DFT results

HgS3Te2Zn4 (Cm, No. 8), neutral vacant S site (site 2 of 3), calculated in a cell of 30 atoms
functional: HSE06 hybrid DFT
calculated maximum gap around the Fermi energy: 1.684 eV
calculated energy separation between the highest filled and lowest empty states: 1.684 eV

Cd3HgMgTe5 (R3m, No. 160)
functional: DSH
calculated maximum gap around the Fermi energy: 1.439 eV
calculated energy separation between the highest filled and lowest empty states: 1.439 eV

Pb7S3Se4 (C2/m), neutral S vacancy (site 2 of 2), 28-atom cell
functional: HSE06 hybrid DFT
calculated maximum gap around the Fermi energy: 0.527 eV
calculated energy separation between the highest filled and lowest empty states: 0.527 eV

SiO2 (Pmma), neutral O vacancy (site 4 of 4), 36-atom cell
functional: HISS
calculated maximum gap around the Fermi energy: 7.385 eV
calculated energy separation between the highest filled and lowest empty states: 7.385 eV
measured: undoped SiO2 (amorphous, fused silica): band gap 9.0 eV (298 K)

SrCaO2 (P4/mmm), neutral Ca interstitial, 32-atom cell
functional: DD-r2SCANH
remark: doubtful: the moment doesn't fit the electron count, so bands are partly filled on this k-mesh
calculated maximum gap around the Fermi energy: 4.320 eV
calculated energy separation between the highest filled and lowest empty states: 0.000 eV
net spin magnetization integrated over the cell: 1 μ_B
largest atomic spin magnetic moment: 0.085 μ_B

gurimite (Ba3O8V2), Te-for-vanadium substitution, 12.5% Te substitution
functional: SOGGA
remark: doubtful: the cells may differ in a second way, such as a distortion that only some of them made, so their differences needn't come from the stated change
calculated maximum gap around the Fermi energy: 2.109 eV
calculated energy separation between the highest filled and lowest empty states: 0.538 eV
measured: undoped Ba3O8V2 (R-3m): band gap 3.8 eV (powder, diffuse reflectance)

Al7AsP6 (R3m, No. 160), neutral vacant P site (site 3 of 6), calculated in a cell of 56 atoms
functional: PBEsol0
remark: doubtful
calculated maximum gap around the Fermi energy: 0.753 eV
net spin magnetization integrated over the cell: 0.500 μ_B
largest atomic spin magnetic moment: 0.042 μ_B

GeS2 (P42/nmc), Sn substituting for S, 1 in 16
functional: rev-vdW-DF2
calculated maximum gap around the Fermi energy: 0.257 eV
calculated energy separation between the highest filled and lowest empty states: 0.257 eV
measured: undoped GeS2 (phase not stated): band gap 3.4 eV

LiNbO3-type ZnGeO3 (R3c)
functional: r2SCAN0
calculated maximum gap around the Fermi energy: 4.912 eV
calculated energy separation between the highest filled and lowest empty states: 4.912 eV

AlGaIn2N4 (Amm2, No. 38), O-for-N substitution (next to 2 Ga and 2 In), 12.5% O substitution
functional: HSE06 hybrid DFT
calculated maximum gap around the Fermi energy: 1.012 eV
calculated energy separation between the highest filled and lowest empty states: 0.000 eV

Ga6Al2As7Sb (Pmm2), N substituting for As (site 3 of 4), 1 in 14
functional: mBEEF
calculated maximum gap around the Fermi energy: 0.483 eV
calculated energy separation between the highest filled and lowest empty states: 0.483 eV

Al4As3Sb (P3m1)
functional: AM05
calculated maximum gap around the Fermi energy: 0.415 eV
calculated energy separation between the highest filled and lowest empty states: 0.415 eV

ordered PbS0.4Se0.6 (Immm, No. 71)
functional: HSE06 hybrid DFT
calculated maximum gap around the Fermi energy: 0.813 eV
calculated energy separation between the highest filled and lowest empty states: 0.813 eV

Ni2O4Si (Fd-3m, No. 227)
functional: B3PW91
calculated maximum gap around the Fermi energy: 4.458 eV
calculated energy separation between the highest filled and lowest empty states: 4.458 eV
largest atomic spin magnetic moment: 1.688 μ_B
measured: Ni2O4Si (Pnma): ordered moment 2.03 μB (for Ni, 2 K, neutron powder diffraction)

LaO5TiY (P1, No. 1), neutral vacant Ti site, calculated in a cell of 32 atoms
functional: r2SCAN meta-GGA
remark: doubtful
calculated maximum gap around the Fermi energy: 1.520 eV

15R-CSi
functional: HSE06 hybrid DFT
calculated maximum gap around the Fermi energy: 2.857 eV
calculated energy separation between the highest filled and lowest empty states: 2.857 eV
measured: band gap 3.0 eV (15R, indirect)

fergusonite GdNbO4, Bi-for-Nb substitution, site fraction 1/4
functional: HSE06 hybrid DFT
calculated maximum gap around the Fermi energy: 3.737 eV
calculated energy separation between the highest filled and lowest empty states: 3.737 eV
net spin magnetization integrated over the cell: 28 μ_B
largest atomic spin magnetic moment: 6.945 μ_B
measured: undoped GdNbO4 (monoclinic fergusonite, C2/c): band gap 4.93 eV (powder, UV-vis diffuse reflectance)

Fe2O5Zr (Cmcm, No. 63), neutral vacant O site (next to 3 Fe and 1 Zr), calculated in a cell of 48 atoms
functional: DD-RSH-CAM
remark: doubtful
calculated maximum gap around the Fermi energy: 2.166 eV

CuInTe2 (I-42d, No. 122), Sb-for-In substitution, site fraction 1/8
functional: HSE06 hybrid DFT
calculated maximum gap around the Fermi energy: 0.551 eV
calculated energy separation between the highest filled and lowest empty states: 0.551 eV
measured: undoped CuInTe2 (I-42d): band gap 1.0 eV

alpha-PbO2-type O2Sn (Pbcn, No. 60), Lu-for-Sn substitution, 12.5% Lu substitution
functional: DD-RSH-CAM
calculated maximum gap around the Fermi energy: 2.587 eV
calculated energy separation between the highest filled and lowest empty states: 0.917 eV
net spin magnetization integrated over the cell: 1 μ_B
largest atomic spin magnetic moment: 0.440 μ_B
measured: O2Sn (Pbcn): band gap 3.74 eV (film, optical transmission)

Al3In2N7Sc2 (R-3m, No. 166), P-for-N substitution (next to 3 Al and 3 Sc), 4.76% P substitution
functional: vdW-DF2
calculated maximum gap around the Fermi energy: 1.052 eV
calculated energy separation between the highest filled and lowest empty states: 1.052 eV

demicheleite-(Cl) (BiSCl) (Pnma), Ge substituting for Bi, 1 in 8
functional: r2SCAN meta-GGA
calculated maximum gap around the Fermi energy: 0.947 eV
calculated energy separation between the highest filled and lowest empty states: 0.923 eV
measured: undoped BiSCl (SbSI type, Pnma): band gap 1.89 eV

Al3Ga3In2N8 (R3m, No. 160), C-for-N substitution (site 1 of 8), 3.12% C substitution
functional: CAM-B3LYP
calculated maximum gap around the Fermi energy: 0.752 eV
calculated energy separation between the highest filled and lowest empty states: 0.000 eV
largest atomic spin magnetic moment: 0.309 μ_B

Ba3O9W2 (R-3c, No. 167)
functional: r2SCAN+rVV10
calculated maximum gap around the Fermi energy: 3.925 eV
calculated energy separation between the highest filled and lowest empty states: 3.925 eV